Computed values

crystal	space group	experimental value	theory	remark	result
zirconium dodecaboride (ZrB12)	Fm-3m	-	rev-vdW-DF2	-	E_form -0.2 eV/atom
Fe4O5	Cmcm	-	PBE+D3	D3 may have made this false; in its own antiferromagnetic order	magnetic moment per atom 0.0 Bohr magnetons per atom
siderite (FeCO3)	R-3c	ordered moment = 5 μB (calcite type, for Fe, neutron diffraction)	r2SCANh	-	spin magnetic moment of Fe 3.48 μ_B
molybdenum (Mo)	Im-3m	volume = 15.57 Å³/atom (diffraction)	AM05	-	V/N 15 Å^3/atom